Q: What does DFT-PBEsol give for TiNb₅W₂Al₄ (I4mm) (+1.2% [110]/[001] shear strain)?
A: The calculated band gap is 0.00 eV.

In the lab, GaAl2N3 (alloy, P63mc) shows a band gap of 4.87 eV (film, optical transmittance and reflectance).
Q: What does DFT-HSE06 give for GaAl₂N₃ (P6₃mc) ((0001) in-plane biaxial strain of -0.5%)?
A: The calculated band gap is 4.61 eV.

Task: estimate the DFT-HSE06 result for Sr4N2Se (Cmcm) (on the lattice of Ca4N2Se).
Answer: calculated band gap 1.43 eV

Q: What does DFT-HSE06 give for Cu2TiF6 (P-31m)?
A: The calculated band gap is 2.57 eV.

Q: What does DFT-HSE06 give for Zr₃V₃N₄ (R32)?
A: The calculated band gap is 0.00 eV.

Task: estimate the DFT-PBEsol result for Ta₄MoC₄ (I4/m).
Answer: calculated band gap 0.00 eV

Q: What does SOGGA11 give for YZrAl₄ (F4̄3m)?
A: The calculated band gap is 0.00 eV.

Q: What does HSE06+D3(BJ) give for HfSnPtSe₆ (Cm)?
A: The calculated band gap is 1.11 eV.

As measured, TlBiS2 (R-3m) has a band gap of 0.4 eV.
Q: What does TASK give for thallium bismuth sulfide (TlBiS₂) (R3̄m)?
A: The calculated band gap is 1.44 eV.

Task: estimate the HISS result for SrCu4P2 (R-3m).
Answer: calculated band gap 0.00 eV

When unstrained MgTe (F-43m) is measured, the band gap is 3.5 eV (quoted in the Experimental column of Table 1).
Task: estimate the DFT-HSE06 result for MgTe (F-43m) (-1% uniaxial strain along [110]).
Answer: calculated band gap 3.23 eV

Measurements on MoGe2 (phase not stated) find a band gap of 0 eV (metallic, no gap).
Q: What does LDA (VWN) give for beta-MoGe2 (I4/mmm)?
A: The calculated band gap is 0.00 eV.

Task: estimate the r2SCAN-L result for AgSn2 (Pnnm).
Answer: calculated band gap 0.00 eV

Task: estimate the DFT-r2SCAN result for ordered In₀.₅Al₀.₅P₀.₅Sb₀.₅ (Pmm2).
Answer: calculated band gap 0.64 eV

Q: What does DFT-HSE06 give for TiWGe (P6̄2m)?
A: The calculated band gap is 0.00 eV.

Q: What does TPSS give for Hf₂Ru (P3̄m1)?
A: The calculated band gap is 0.00 eV.